DFT results

Hf3Nb2S10 (I4/mmm) by GGA-PBEsol → volume 19 Å³ per atom
Zn3In2S6 (P3m1) by r2SCAN+D4 → volume 21 Å³ per atom; vs expt.: volume = 22.29 Å³/atom (diffraction)
Ta2IrCo5 (Amm2), -2.4% biaxial strain in the (010) plane by GGA-PBEsol → volume 12 Å³ per atom
C (Fd-3m) by LDA → volume 5 Å³ per atom; vs expt.: volume = 5.67 Å³/atom (303 K, diffraction)